According to r²SCAN+rVV10, Ba₄LiNaO₂ [I422] has a volume per atom of 42 A^3/atom.
According to r²SCAN+rVV10, PdRb₄S [I4₁/amd] has a volume per atom of 40 A^3/atom.
At the r2SCAN level, LiAlSnS4 [I-4] shows a volume per atom of 23 A^3/atom.
According to HSE06, cadmium tellurate (CdTeO₄) [P2/c] has a volume per atom of 13 A^3/atom.
According to PBEsol, CF₄MgZr₂ [P3̄m1] has a volume per atom of 14 A^3/atom.
According to r2SCAN, CaAgBi [P-62m] has a volume per atom of 26 A^3/atom.
Experimentally, As2Cs2Sn (Ibam) has a volume of 39.40 Å³/atom (diffraction). At the r²SCAN+rVV10 level, As₂Cs₂Sn [Ibam] shows a volume per atom of 39 A^3/atom.
According to r2SCAN, F₇Li₉P₂Zn₂ [Cmcm] has a volume per atom of 11 A^3/atom.
At the r2SCAN level, La₂O₄TeTh [P4/mmm] shows a volume per atom of 19 A^3/atom.
At the r2SCAN level, AuInTi₂ [I4/mmm] (spin-paired calculation) shows a volume per atom of 18 A^3/atom.
According to PBEsol, HgMg₂Ra₃ [P3̄m1] has a volume per atom of 40 A^3/atom.
At the r²SCAN+rVV10 level, Br₂Cl₂Th [C2/m] shows a volume per atom of 33 A^3/atom.
According to r2SCAN, O₄Pt₃Tl [Fm3̄m] has a volume per atom of 14 A^3/atom.
According to r2SCAN, Pd₂S₃Tl [R3̄m] has a volume per atom of 22 A^3/atom.
According to r2SCAN, Be₂W [Fd3̄m] has a volume per atom of 10 A^3/atom.
At the r²SCAN+rVV10 level, PtPbBi [F-43m] shows a volume per atom of 26 A^3/atom.